## CeRu4Sb12 (Im-3)
r²SCAN+D4 results
remark: in its own antiferromagnetic order
net magnetization: 0.00 μB per atom

## rock-salt GdAs
revPBE+D3 results
net magnetization: 3.50 μB per atom

## L12 LuPt3 (Pm-3m)
AM05 results
net magnetization: 0.00 μB per atom

## FeSb<sub>2</sub>O<sub>4</sub> (P4<sub>2</sub>/mbc)
AM05 results
remark: in its own antiferromagnetic order
net magnetization: 0.00 μB per atom

## spinel CdFe<sub>2</sub>O<sub>4</sub> (Fd-3m)
DFT-PBE results
remark: in its own antiferromagnetic order
net magnetization: 0.00 μB per atom

## LuCoC<sub>2</sub> (Amm2)
DFT-PBE results
net magnetization: 0.00 μB per atom

## ilmenite NiTiO<sub>3</sub> (R-3)
BEEF-vdW results
remark: in its own antiferromagnetic order
net magnetization: 0.00 μB per atom
experiment: saturation moment per atom = 0.446 μB (in a saturating field, 1.5 K, pulsed-field magnetisation)

## Cr7C3 (Pnma)
r²SCAN0 results
net magnetization: 0.40 μB per atom

## A15 Cr<sub>3</sub>Ir
optB86b-vdW results
remark: in its own antiferromagnetic order
net magnetization: 0.00 μB per atom

## pyrite-type NiS<sub>2</sub>
DFT-HSE06 results
remark: in its own antiferromagnetic order
net magnetization: 0.00 μB per atom

## Pt (Fm-3m)
AM05 results
net magnetization: 0.00 μB per atom

## LaCoGe3 (I4mm)
r²SCAN+rVV10 results
net magnetization: 0.00 μB per atom

## CePO<sub>4</sub> (P2<sub>1</sub>/c)
DFT-HSE06 results
net magnetization: 0.17 μB per atom

## BaHo2CuO5 (Pnma)
DFT (LDA) results
remark: in its own antiferromagnetic order; 4f moments left out
net magnetization: 0.00 μB per atom

## Mn<sub>3</sub>Si (Fm-3m)
vdW-DF3-opt2 results
remark: in its own antiferromagnetic order
net magnetization: 0.00 μB per atom

## szomolnokite (FeSO<sub>4</sub>·H<sub>2</sub>O) (C2/c)
rVV10 results
remark: in its own antiferromagnetic order
net magnetization: 0.00 μB per atom

## Heusler Mn2VGa (Fm-3m)
revPBE+D3 results
net magnetization: 0.49 μB per atom
experiment: net moment = 0.47 μB/atom (at 5 K, on a polycrystal)

## FeOCl (Pmmn)
vdW-DF2 results
remark: in its own antiferromagnetic order
net magnetization: 0.00 μB per atom

## CuB2O4 (I-42d)
r²SCAN+U results
net magnetization: 0.10 μB per atom

## Co<sub>3</sub>Sn<sub>2</sub>S<sub>2</sub> (R-3m)
PBE+U results
net magnetization: 0.44 μB per atom
experiment: saturation moment per atom = 0.1286 μB (single crystal, 2 K, SQUID magnetometry)

## kagome-staircase Ni<sub>3</sub>V<sub>2</sub>O<sub>8</sub>
DFT-HSE06 results
net magnetization: 0.15 μB per atom

## D03-ordered Fe<sub>3</sub>Al
vdW-DF-cx results
net magnetization: 1.47 μB per atom
experiment: saturation moment per atom = 1.3 μB

## FeTe<sub>2</sub>O<sub>5</sub>Br (P2<sub>1</sub>/c)
revPBE+D3 results
remark: D3 may have made this false; in its own antiferromagnetic order
net magnetization: 0.00 μB per atom

## columbite NiNb<sub>2</sub>O<sub>6</sub>
MS2 results
remark: in its own antiferromagnetic order
net magnetization: 0.00 μB per atom

## rock-salt VO
r²SCAN+rVV10 results
remark: in its own antiferromagnetic order
net magnetization: 0.00 μB per atom

## Zr<sub>5</sub>Ge<sub>3</sub> (P6<sub>3</sub>/mcm)
r²SCAN0 results
net magnetization: 0.00 μB per atom

## Magnéli phase V<sub>5</sub>O<sub>9</sub> (P-1)
B3LYP results
net magnetization: 0.50 μB per atom

## B27 FeB
DFT (LDA) results
net magnetization: 0.53 μB per atom
experiment: saturation moment per atom = 0.55 μB (beta-FeB type, 4 K, magnetometry)

## spinel ZnCr2S4 (Fd-3m)
DFT (LDA) results
remark: in its own antiferromagnetic order
net magnetization: 0.00 μB per atom
experiment: saturation moment per atom = 0.8571 μB (single crystal, in a saturating field, 1.5 K, pulsed-field magnetisation)

## Cr<sub>2</sub>GeC MAX phase
r²SCAN0 results
remark: in its own antiferromagnetic order
net magnetization: 0.00 μB per atom

## TiOCl (Pmmn)
MS2 results
remark: in its own antiferromagnetic order
net magnetization: 0.00 μB per atom

## Sc<sub>5</sub>Sn<sub>3</sub> (P6<sub>3</sub>/mcm)
HSE06+D3 results
net magnetization: 0.00 μB per atom